DFT results

We ran DFT-PBE on InGaAs2 (P3m1) and found that its volume is 26.7 Å^3/atom.
When InAl2P3 (P3m1) is calculated with DFT (LDA), the volume is 17.4 Å^3/atom.
We ran GFN1-xTB (tight binding) on wurtzite GaN (P63mc) (+3% biaxial strain in the (0001) plane) and found that its volume is 13.6 Å^3/atom. In experiments on unstrained GaN (P63mc), the volume is 11.52 Å³/atom (diffraction).
We ran PET-MAD-S 1.6 (machine-learned potential) on RuNiAl2 (Cmmm) ([100] axis strained uniaxially by +2%) and found that its volume is 12.7 Å^3/atom.
We ran CHGNet 0.3.0 (machine-learned potential) on C11b Cr2Al (I4/mmm) (-1% uniaxial strain along [110]) and found that its volume is 12.6 Å^3/atom.
When Gd2AuGa6Si4 (R-3m) is calculated with PBE+U, the volume is 20.6 Å^3/atom.
We ran PET-OMat-S (machine-learned potential) on YGa3N4 (Pm) and found that its volume is 13.3 Å^3/atom.
When Pt3CoSi4 (Pm) is calculated with DFT-PBE, the volume is 14.4 Å^3/atom.
When zinc-blende AlP (F-43m) (-2.4% biaxial strain in the (110) plane) is calculated with DFT-PBE, the volume is 20.3 Å^3/atom.
We ran DFT-PBE on scandium tantalate (Cmc2_1) ((100) in-plane biaxial strain of +1.6%) and found that its volume is 13.3 Å^3/atom.
When Hf2TiO6 (P-3m1) (at 5 GPa) is calculated with DFT-PBEsol, the volume is 10.0 Å^3/atom.
When zinc-blende ZnSe (F-43m) is calculated with DFT-PBE, the volume is 23.8 Å^3/atom. In the lab, ZnSe (F-43m) shows a volume of 22.55 Å³/atom (diffraction).
When ZrSSe (P3m1) is calculated with PBE+D3(BJ), the volume is 23.0 Å^3/atom.
We ran DFT-PBE on La2AgZnSb4 (P-4m2) ((001) in-plane biaxial strain of -2%) and found that its volume is 26.2 Å^3/atom.
When K4AgAuBi2 (C2/m) (+1% biaxial strain in the (100) plane) is calculated with SevenNet-0 (machine-learned potential), the volume is 36.5 Å^3/atom.
When TaNb2C3 (C2/m) (C2/m order with 39% unlike pairs) is calculated with DFT-PBEsol, the volume is 11.0 Å^3/atom.
We ran DFT-PBEsol on Zr3Cu4Ge2 (P-62m) ([1-100] axis strained uniaxially by -1%) and found that its volume is 15.5 Å^3/atom.
We ran PET-OMat-S (machine-learned potential) on TaNb2Ru9 (Cmmm) ((100) in-plane biaxial strain of -0.8%) and found that its volume is 14.7 Å^3/atom.
When Cu5NiSn2 (Amm2) (at 10 GPa) is calculated with DFT-PBEsol, the volume is 12.8 Å^3/atom.
We ran Tersoff (force field) on 51R-silicon carbide (R3m) ((0001) in-plane biaxial strain of +2%) and found that its volume is 10.5 Å^3/atom. Experimentally, unstrained SiC (51-layer polytype, R3m) has a volume of 10.34 Å³/atom (diffraction).
When aluminum (Fm-3m) (at 8 GPa) is calculated with PET-MAD-S 1.6 (machine-learned potential), the volume is 14.7 Å^3/atom. Experimentally, Al (Fm-3m) at ambient pressure has a volume of 16.41 Å³/atom (diffraction).
We ran MACE-MPA-0 (machine-learned potential) on FeNi (Pm-3m) and found that its volume is 11.7 Å^3/atom. Experiment gives FeNi (P4/mmm) a volume of 11.49 Å³/atom (diffraction).
We ran MACE-MPA-0 (machine-learned potential) on Ru4Ge3Sn (R3) (+1.6% biaxial strain in the (0001) plane) and found that its volume is 15.7 Å^3/atom.
When IrPdNi2Si4 (Pm) is calculated with DFT-PBE, the volume is 13.7 Å^3/atom.
We ran DFT-PBE on spinel cadmium gallate and found that its volume is 11.9 Å^3/atom.
When Th2BiO2I (P4mm) is calculated with DFT-PBEsol, the volume is 22.0 Å^3/atom.
When TlGaSeTe (R3m) is calculated with DFT (LDA), the volume is 29.3 Å^3/atom.
We ran DFT-PBEsol on YNiC2 (Amm2) and found that its volume is 11.8 Å^3/atom.
We ran DFT-PBE on Tm2Ni3B6 (Cmmm) and found that its volume is 10.3 Å^3/atom.
We ran MACE-MPA-0 (machine-learned potential) on Zr2CN (P4/mmm) ([001] axis strained uniaxially by -1.5%) and found that its volume is 12.5 Å^3/atom.
We ran DFT (LDA) on rhombohedral barium titanate and found that its volume is 12.4 Å^3/atom. Measurements on BaTiO3 (R3m) find a volume of 12.84 Å³/atom (diffraction).
We ran rigid-ion Morse (force field) on TiSi2O6 (C222) ([010] axis strained uniaxially by -2.4%) and found that its volume is 15.4 Å^3/atom.